Calculations on the yttrium phosphide YP (No. 216) with PET-MAD-S 1.6 (machine-learned potential) yield an elastic Debye temperature θ_D of 137.4 K. When CoAl (Pm-3m) is measured, the density is 6.1 g/cm³. Calculations on CoAl (R-3m) (no spin) with PBEsol yield an a-axis lattice constant of 2.668 Å, a lattice parameter c of 11.53 Å, a crystallographic density D_x of 6.022 g/cc and an average nearest-neighbor distance of 2.463 Å. With PET-OMat-S (machine-learned potential), we obtain for the potassium tantalum niobium oxide K2TaNbO6 (No. 160) (biaxial ε_∥ = -2.25%, (0001) plane) a volume of 12.9 Å³/atom. With PET-MAD-S 1.6 (machine-learned potential), we obtain for half-Heusler HfPtGe a volume of 19.1 Å³/atom. With r2SCAN, we obtain for the Al-Nb-Co compound AlNbCo6 (No. 123) a magnetic moment of 0.71 μ_B/atom. Calculations on tetragonal PbTiO3 (P4mm) (+1% biaxial strain in the (001) plane) with PBEsol yield an energy relative to the unstrained structure of 1.301 meV atom⁻¹ and a ⟨σ_∥⟩ (tension positive) of 1.674 GPa. Calculations on the scandium nickel telluride Sc6NiTe2 (No. 189) (uniaxial ε_[11-20] = -2.4%, ε_⊥ = 0) with LAK yield a N(E) within ~0.2 eV of E_F of 0.956 states/eV per atom. Calculations on Cr3Si-type V3Co (using the V3Rh cell parameters) with optB86b-vdW yield a magnetic moment of 0.00 μ_B/atom. In experiments on unstrained Al (Fm-3m), the volume is 16.41 Å³/atom (diffraction). Calculations on Al (Fm-3m) (+2% biaxial strain in the (001) plane) with PBEsol yield a volume of 16.6 Å³/atom. Calculations on the scandium strontium niobium oxide ScSr2NbO6 (No. 123) with r2SCAN yield a softest optical mode frequency at q = 0 (negative if unstable) of -161.9 1/cm. Calculations on Cd5S3Se2 (No. 160) (+2% biaxial strain parallel to (0001), zero out-of-plane strain) with Stillinger-Weber (force field) (remark: without LO-TO splitting) yield a highest phonon wavenumber at q = 0 (without LO–TO splitting) of 358 1/cm. Calculations on the lanthanum gallium aluminum antimonide LaGaAlSb3 (No. 156) with PET-MAD-S 1.6 (machine-learned potential) yield an elastic stiffness constant C44 of 11.87 GPa.